DFT results

| Compound | Space group | System | Method | Remark | Result | measured |
|---|---|---|---|---|---|---|
| ordered FeS0.5Se0.5 | P4mm | - | rev-vdW-DF2 | - | calculated bandgap energy 0.0 eV | - |
| AlGa2P3 | P3m1 | ordered, space group P3m1, 17% unlike pairs | PBE+D3 | doubtful: it includes the strain energy of another functional's geometry | energy per atom referenced to the P3m1-ordered phase with 33% unlike pairs -0.587 meV/atom | - |
| Ba2LaRuO6 | P-1 | +1% uniaxial strain along [100] | PBEsol | - | V/N 15 A^3/atom | unstrained Ba2LaRuO6 (P-1): volume 15.59 Å³/atom (diffraction) |
| ilmenite TiFeO3 | R-3 | - | LDA | - | density of electronic states g(E) within roughly 0.2 eV on either side of the Fermi level 0.363 states/eV per atom; spin polarization near EF -100 %; maximum spin magnetic moment on a single atom 3.650 μ_B | ordered moment 4 μB (for Fe, approximate, neutron diffraction) |
| CoNiPtRu | Pmmm | fixed FeCoPtNi cell | PBE | - | density of electronic states g(E) within roughly 0.2 eV on either side of the Fermi level 1.586 states/eV per atom; ⟨vF⟩ 2.730 10⁵ m/s; spin polarization near EF -9.13 %; maximum spin magnetic moment on a single atom 1.365 μ_B | - |
| Al2FeMnSn2 | P-4m2 | (001) in-plane biaxial strain of -1.2% | PBEsol | - | (001) out-of-plane strain 0.754 % | - |
| ordered Zr0.5Ti0.5N | P4/mmm | +0.5% strain applied along the [001] axis | PET-OMat-S (machine-learned potential) | without LO-TO splitting | highest phonon wavenumber at q = 0 (without LO–TO splitting) 538 cm^-1 | - |
| C2SiTi | P3m1 | - | PET-OMat-S+D3(BJ) (machine-learned potential) | - | V/N 12 A^3/atom | - |
| BrCsGeI2 | P4/mmm | fixed CsGeClI2 cell | rev-vdW-DF2 | - | Voigt–Reuss–Hill shear modulus 14.24 GPa; Young's modulus E in the Hill approximation 36.12 GPa; elastic stiffness constant C11 50.12 GPa; elastic stiffness constant C12 6.10 GPa; elastic stiffness constant C13 13.10 GPa; elastic stiffness constant C33 75.17 GPa | - |
| Fe5MnO8 | F-43m | - | SevenNet-l3i5 (machine-learned potential) | - | frequency of the lowest Γ-point optical mode (negative values denote imaginary frequencies) 119.3 cm^-1 | - |
| In3GaAl2N6 | Cm | - | PBE | - | V/N 13 A^3/atom | - |
| ordered GaP0.4As0.6 | I-4m2 | +0.5% strain applied along the [100] axis | PET-OMAD-S+D3(BJ) (machine-learned potential) | - | V/N 21 A^3/atom | - |
| HgMnSSe | Cm | (001) biaxial strain, ε∥ = +4.5%, ε⊥ = 0 | LDA | - | maximum spin magnetic moment on a single atom 4.067 μ_B | - |
| hexagonal ferrous telluride | - | - | LDA | - | enthalpy of formation 0.0 eV atom⁻¹ | - |
| AgAl2Mn | P4/mmm | - | r²SCAN | - | density of electronic states g(E) within roughly 0.2 eV on either side of the Fermi level 0.363 states/eV per atom; ⟨vF⟩ 5.858 10⁵ m/s; spin polarization near EF -0.55 %; maximum spin magnetic moment on a single atom 2.899 μ_B | - |
| alpha-titanium | P63/mmc | - | PBE | - | density of electronic states g(E) within roughly 0.2 eV on either side of the Fermi level 1.105 states/eV per atom; ⟨vF⟩ 2.686 10⁵ m/s; Drude ħω_p (rms average over x, y and z) 3.794 eV; free-carrier plasma energy in the ab plane 3.762 eV; free-carrier plasma energy in the c direction 3.857 eV; direction-averaged resistivity scaling figure of merit (ρ0λ) 11.80 10⁻¹⁶ Ω m² | plasma energy 2.52 eV (Drude fit by eye to infrared optical constants) |
| Ga3N7Sc3Y | I4mm | - | r²SCAN+rVV10 | doubtful: it includes the strain energy of another functional's geometry | enthalpy of formation -1.3 eV atom⁻¹ | - |
| La3NbO7 | Cmcm | (001) in-plane biaxial strain of +2% | PBEsol | - | calculated smallest direct gap 3.089 eV | - |
| GeSi2 | I-4m2 | -2% strain applied along the [001] axis | HSE06@PBE | - | calculated bandgap energy 0.8 eV | - |
| Pb2PTaO6 | Amm2 | - | LDA | - | electron effective mass 0.42 m_0 | - |
| germanium carbide | - | sheet, uniaxially strained by +1.6% along a shortest lattice vector | revPBE+D3(BJ) | - | IP 4.7 eV | - |
| AlB3P4 | P-43m | +4.5% strain applied along the [111] axis | LDA | - | calculated smallest direct gap 0.504 eV | - |
| α-LiAlO2 | R-3m | - | LDA (VWN) | - | reciprocal of the direction-averaged inverse hole effective mass 1.759 m_0 | - |
| MgCdB2C2 | Pmm2 | - | revTPSS | - | density of electronic states g(E) within roughly 0.2 eV on either side of the Fermi level 0.170 states/eV per atom | - |
| ScTe3 | - | sheet | PET-OMat-S (machine-learned potential) | - | frequency of the lowest Γ-point optical mode (negative values denote imaginary frequencies) 20.91 cm^-1 | - |
| hexagonal trisodium phosphide | P63/mmc | fixed Na3As cell | PW91 | without LO-TO splitting | highest phonon wavenumber at q = 0 (without LO–TO splitting) 205 cm^-1 | - |
| ordered Mg0.25Zn0.75S0.75Se0.25 | R3m | +1% strain applied along the [1-100] axis | PBEsol | - | electron effective mass 0.16 m_0 | - |
| ordered Si0.5Ge0.5 | P-6m2 | - | PET-OMat-S (machine-learned potential) | - | elastic stiffness constant C44 44.85 GPa; Poisson's ratio νH in the Hill approximation 0.213; estimated Vickers hardness (empirical correlation) 7.804 GPa; polycrystalline longitudinal elastic wave velocity vl 6.101 km s⁻¹; vt (polycrystal) 3.684 km s⁻¹; elastic Debye temperature θD 433.0 K | - |
| C2Ge2NbSi3 | Amm2 | - | PET-OMat-S (machine-learned potential) | doubtful: it relaxed to a cell whose proportions differ from the given one's by over 8% | frequency of the lowest Γ-point optical mode (negative values denote imaginary frequencies) -162.2 cm^-1 | - |
| HfZr2TiSi8 | Cm | - | PBE | - | unit-cell parameter a 7.328 Å; b 7.301 Å; lattice parameter c 7.467 Å; theoretical density 5.432 g/cm3; mean distance to the closest neighbouring atom 2.551 Å; β (conventional cell) 104.2 deg | - |
| Li3AlH6 | R-3 | +1% uniaxial strain along [0001] | HSE06@PBE | - | calculated bandgap energy 4.6 eV | - |
| LiPb2ReO6 | Fm-3m | - | PBEsol | - | theoretical density 9.514 g/cm3; mean distance to the closest neighbouring atom 2.086 Å; unit-cell parameter a 7.890 Å; ⟨dNN⟩ (Li site, 6-fold coordination) 2.056 Å | - |